Computed values

We ran DFT-r2SCAN on CdHg2ZnTe4 in P-4m2 (+1% biaxial strain in the (110) plane) and found that its theoretical smallest direct gap is 0.288 eV.
We ran revPBE0 on BaHfP2O8 in P-3m1 (+1.5% biaxial strain in the (0001) plane) and found that its theoretical smallest direct gap is 6.935 eV.
We ran DD-PBE0 on 1T-HfSe₂ in P3̄m1, no. 164 (uniaxial [11̄00] strain of +1.6%, laterally clamped) and found that its theoretical smallest direct gap is 1.979 eV. Measurements on unstrained HfSe2 (1T, P-3m1) find a smallest direct gap of 2.02 eV (reflectivity).
We ran HSEsol on BaSO₄ in I4₁/amd, no. 141 and found that its theoretical smallest direct gap is 7.234 eV.
When HfSiO₄ in P2₁/m, no. 11 is calculated with DFT-HSE06, the theoretical smallest direct gap is 6.988 eV.
We ran MS-B86bl on B₅PAsSb₃ in R3m, no. 160 and found that its theoretical smallest direct gap is 1.356 eV.
We ran optB88-vdW on Cs5H3F2 in C2/m (+2.4% biaxial strain in the (001) plane) and found that its theoretical smallest direct gap is 2.891 eV.
When LaLuY2O6 in Pm is calculated with DFT-HSE06, the theoretical smallest direct gap is 5.520 eV.